Computed values

DFT-PBEsol gives orthorhombic ordered ZrZnAl₁.₅In₀.₅ (#69) a volume of 17.2 Å³/atom.

SevenNet-l3i5 (machine-learned potential) gives orthorhombic ZnAlPO (#29) a volume of 15.7 Å³/atom.

DFT-HSE06 predicts that monoclinic FrInS₂ (#15) (remark: doubtful: it relaxed to a cell whose proportions differ from the given one's by over 8%) has a volume of 37.7 Å³/atom.

DFT-PBEsol predicts that monoclinic Na₂YBiO₄ (#10) has a volume of 14.3 Å³/atom.

r2SCAN+rVV10 predicts that trigonal Hf₂SnPtSe₈ (#156) has a volume of 24.6 Å³/atom.

DFT-r2SCAN gives hexagonal Hf₂Ti₂Al₃ (#191) a volume of 17.6 Å³/atom.

r2SCAN+SOC gives orthorhombic Sr₃Al₂SnGe (#44) a volume of 30.1 Å³/atom.

BEEF-vdW predicts that CrP2 (P-6m2) has a volume of 14.5 Å³/atom.

r2SCAN+D3(BJ) gives monoclinic Bi₂S₂Te (#12) (+1.5% [100] uniaxial strain) a volume of 28.9 Å³/atom.

SCAN predicts that cubic TaAgCu₂ (#225) has a volume of 14.0 Å³/atom.

r2SCAN+D3(BJ) gives trigonal BaSi2 (P-3m1) (+0.75% biaxial strain in the (0001) plane) a volume of 25.5 Å³/atom. In the lab, unstrained BaSi2 (P-3m1) shows a volume of 25.20 Å³/atom (diffraction).

TM predicts that tetragonal InPS₄ (#82) has a volume of 23.6 Å³/atom. When it is measured, the volume is 23.87 Å³/atom (diffraction).

PET-OMat-S (machine-learned potential) gives orthorhombic GaAl₃N₃P (#38) a volume of 13.0 Å³/atom.

optPBE-vdW gives monoclinic In₂C₃ (#12) a volume of 16.6 Å³/atom.

optB88-vdW predicts that rhombohedral MoAl₄ (#166) has a volume of 16.3 Å³/atom.

MACE-MPA-0 (machine-learned potential) gives chalcopyrite AgGaTe₂ (-0.75% [110] uniaxial strain) a volume of 31.7 Å³/atom. Measurements on unstrained AgGaTe2 (I-42d) find a volume of 29.51 Å³/atom (diffraction).